Computed values

r2SCAN meta-GGA predicts that tetragonal ordered Ba0.5Sr0.5TiO3 (P4/mmm, No. 123) has a volume of 12.4 Å³/atom.
GLLB-SC gives orthorhombic ZnGeH6 (Imma, No. 74) a mean electron mass of 0.34 m_e.
DFT (PBEsol) predicts that orthorhombic MgSiAs2O8 (Amm2, No. 38) (+1% strain applied along the [010] axis) has a mean electron mass of 0.39 m_e.
r2SCAN+rVV10 predicts that tetragonal ordered W0.75Mo0.25O3 (I4mm, No. 107) (remark: doubtful) has a mean electron mass of 0.25 m_e.
PBE+D3(BJ) gives trigonal ordered InSe0.75S0.25 (P3m1, No. 156) ((0001) plane strained biaxially by +0.75%) a lattice constant a of 4.013 Å, a lattice constant c of 16.47 Å, a density of 5.264 g/cm³, a mean distance to the nearest neighbour of 2.630 Å, a shortest distance from Se to its first shell of neighbours of 2.650 Å and a longest distance from Se to its first shell of neighbours of 2.654 Å.
RPBE gives orthorhombic CuMnF4 (Cmmm, No. 65) a net moment of 0.67 μB/atom.
r2SCAN meta-GGA gives Ga3AlAs4 (Amm2) (at 8 GPa) a mean electron mass of 0.29 m_e.
r2SCAN meta-GGA predicts that trigonal B2NP (P3m1, No. 156) has a volume of 8.8 Å³/atom.
GFN1-xTB (tight binding) predicts that trigonal Sn7Si5 (P3m1, No. 156) ((0001) plane strained biaxially by -1%) has an energy relative to the unstrained cell of 1.584 meV/atom and a mean in-plane stress, positive in tension of -0.764 GPa.
DFT (PBEsol) gives rhombohedral Si7Ge3Sn4 (R3m, No. 160) an energy of formation of 0.13 eV/atom.
HSE06 hybrid DFT predicts that hexagonal BiAuBa (P6_3/mmc, No. 194) has a theoretical band gap of 0.00 eV.
DFT (PBE) predicts that Cd2SeS (Pmn21) (+1.5% biaxial strain in the (001) plane) (remark: doubtful) has a mean electronic relative permittivity of 7.548 and a long-wavelength refractive index (mean over directions) of 2.747. When Cd2SeS (alloy, P63mc) is measured, the refractive index is 2.35 (film, transmission).